DFT results

PS₂ in #164 was studied in r2SCAN+D3(BJ), where its unit cell dimension a equals 3.261 Å, its unit cell dimension c equals 5.781 Å, its density equals 2.965 g/cm3, its ⟨dNN⟩ equals 2.316 Å and its average distance d_avg from P to the 6 nearest atoms equals 2.316 Å. Within HSEsol, a sheet of ZrSnSe4 in P2/c (1 layer) is found to have a calculated smallest valence-to-conduction band gap at the same k-point of 1.337 eV. Au₂GeSiY₂ in #8 was studied in PBEsol (remark: doubtful: the average over energy may be far from the value at the Fermi level itself, and can even change the other way), where its mean density of states in a window of roughly ±0.4 eV centred on EF equals 0.410 states/eV per atom. The (110) surface of TiNb in P4/mmm (9.7 Å film) was studied in PBEsol, where its work function Φ equals 4.8 eV. Within HSE06, a neutral tin-on-silicon antisite defect (site 4 of 4) in ordered Sn₀.₂₅Si₀.₂₅Ge₀.₅ in #1 (32-atom cell, μi = μi(pure element)) (remark: doubtful: it includes the strain energy of another functional's geometry) is found to have a ΔEf of 0.1 eV. Within HISS, ZnP2O4H4 in Pmma is found to have a calculated max. energy gap near EF of 6.606 eV and a calculated HOMO-LUMO gap of 6.606 eV. Within r2SCAN, LaNi₆Si₄ in #187 is found to have a unit cell dimension a of 6.618 Å and a unit cell dimension c of 3.767 Å. Within r2SCAN, yttrium zirconate in #12 is found to have a V/N of 16 Å³/atom. Within r2SCAN, a gallium-for-germanium substitution (next to 1 S) in ordered GeS₀.₅Te₀.₅ in #26 (on 1 of 16 sublattice sites) (remark: doubtful: it includes the strain energy of another functional's geometry) is found to have an energy of substitution of 0.0 eV. Within r2SCAN, a sulfur-for-arsenic substitution (site 2 of 2) in As₂In₇Sb₅ in #1 (on 1 of 4 sublattice sites) is found to have a calculated HOMO-LUMO gap of 0.000 eV. Within HISS, a gold-for-zinc substitution (site 4 of 5) in PtSr₂Zn₇ in #21 (on 1 of 21 sublattice sites) is found to have a mean density of states in a window of roughly ±0.4 eV centred on EF of 0.377 states/eV per atom. Ga₂Ir₂LaSr in #164 was studied in r2SCAN, where its V/N equals 23 Å³/atom. Within PBEsol, a neutral Zn-on-Mo antisite in MoPd6Zn in P4/mmm (32-atom cell, from the pure elements) is found to have a ΔEf of -1.1 eV. the (100) InMg₂NaSe₄ surface in #121 (film 6.2 angstroms in thickness) was studied in HISS (remark: doubtful: it includes the strain energy of another functional's geometry), where its γ_surf equals 0.6 J/m^2. A tin-for-antimony substitution (site 2 of 4) in Al₇As₄GaSb₄ in #160 (on 1 of 12 sublattice sites) was studied in r2SCAN, where its calculated max. energy gap near EF equals 0.468 eV and its calculated HOMO-LUMO gap equals 0.000 eV. Within HSE06, the (100) surface of Zr3Cr2N5 in C2/m (4.4 Å film) is found to have a calculated band-gap energy of 0.0 eV. Within r2SCAN, Co₂Fe₃Ni in #156 (remark: not the ground state; doubtful; without LO-TO splitting) is found to have an ω_max(Γ) of 314 cm⁻¹. Pt substituting for Ag in AgCu6 in R-3 (1 in 4) was studied in rMS-RPBEl, where its mean density of states in a window of roughly ±0.4 eV centred on EF equals 0.317 states/eV per atom. The (110) surface of Sc3Zn2Ga in P4/mmm (4.7 Å film) was studied in HSE06, where its mean density of states in a window of roughly ±0.2 eV centred on EF equals 0.789 states/eV per atom. Within PBEsol, a bismuth-for-scandium substitution (site 1 of 3) in S₈Sc₅Y₃ in #166 (on 1 of 10 sublattice sites) is found to have an energy of substitution of 4.2 eV. AgAuBa₄N₂Rh₂ in #139 was studied in r2SCAN, where its mean density of states in a window of roughly ±0.4 eV centred on EF equals 0.387 states/eV per atom, its Hill-averaged shear modulus GH equals 28.79 GPa, its Hill-averaged Young's modulus equals 74.90 GPa, its formation energy referenced to the P4/mmm phases of Ba₂RhAgN and Ba₂RhAuN equals -0.013 meV atom⁻¹, its Poisson's ratio νH in the Hill approximation equals 0.301 and its polycrystalline longitudinal elastic wave velocity vl equals 3.751 km s⁻¹. Within SCAN0, Al₃BaH₃Ra₂Si₃ in #146 (remark: doubtful: it includes the strain energy of another functional's geometry) is found to have a formation energy referenced to the P3m1 phases of RaAlSiH and BaAlSiH of 1.829 meV atom⁻¹. S substituting for O (site 3 of 3) in WO3 in P212121 (1 in 24) was studied in PBEsol, where its energy of substitution equals 3.5 eV. Within PBEsol, the (010) HfPd₆Zn₅ surface in #65 (film 12.0 angstroms in thickness) is found to have a work function Φ of 4.5 eV. Within r2SCAN, the (111) K2PtCl6-type potassium hexachlorotitanate surface (film 11.2 angstroms in thickness) is found to have a calculated band-gap energy of 2.5 eV. Within r2SCAN, a neutral missing sulfur atom (site 3 of 5) in a sheet of PtS₅SeSn₂ (supercell of 27 atoms) (remark: doubtful) is found to have an IP of 5.7 eV. A tungsten-for-aluminum substitution in delafossite silver aluminate in #166 (on 1 of 7 sublattice sites) was studied in WC, where its calculated max. energy gap near EF equals 0.772 eV and its calculated HOMO-LUMO gap equals 0.000 eV. Measurements on undoped AgAlO2 (3-layer polytype, R-3m) find a band gap of 3.2 eV (powder, diffuse reflectance). Ti substituting for V (next to 4 Al, 1 Mn and 9 V) in V4MnAl in P4/mmm (1 in 16) was studied in PET-OMAD-S (machine-learned potential) (remark: doubtful: it relaxed to a cell whose proportions differ from the given one's by over 8%), where its energy of substitution equals -0.3 eV. Within PBEsol, BiSO3F in P21/m is found to have a hole conductivity effective mass (directional harmonic mean) of 1.068 m0. Within PBEsol, a neutral silicon-on-cobalt antisite defect in ThCr2Si2-type Co₂LaSi₂ (25-atom cell, μi = μi(pure element)) is found to have a ΔEf of 0.8 eV. Within BLYP, the (100) AsLaNRu surface in #129 (film 8.1 angstroms in thickness) (remark: doubtful: it includes the strain energy of another functional's geometry) is found to have a γ_surf of 0.9 J/m^2. the (010) Au₂SbSn₂ surface in #36 (film 12.6 angstroms in thickness) was studied in HSE06, where its mean density of states in a window of roughly ±0.2 eV centred on EF equals 0.367 states/eV per atom.